DFT results

PBE+D3(BJ) gives NiBr2 (R-3m) an average volume per atom of 23.1 Å³/atom. In experiments on it, the volume is 24.21 Å³/atom (diffraction).

DFT (PBE) predicts that InAuMnZr (No. 99) (under biaxial strain of +3% in the (110) plane, other dimensions fixed) has a mean NN distance of 2.905 Å, a shortest In nearest-neighbour distance of 2.975 Å and a longest In–X distance (X = first-shell neighbor) of 3.513 Å.

DFT (PBEsol) gives HfSi5N8 (No. 82) (+0.8% [001] uniaxial strain) an average volume per atom of 10.5 Å³/atom.

AM05 predicts that Pd3Pt3GeSi2 (P-6) (on the lattice of Pd3Ni3GeSi2) has a computed band gap of 0.00 eV.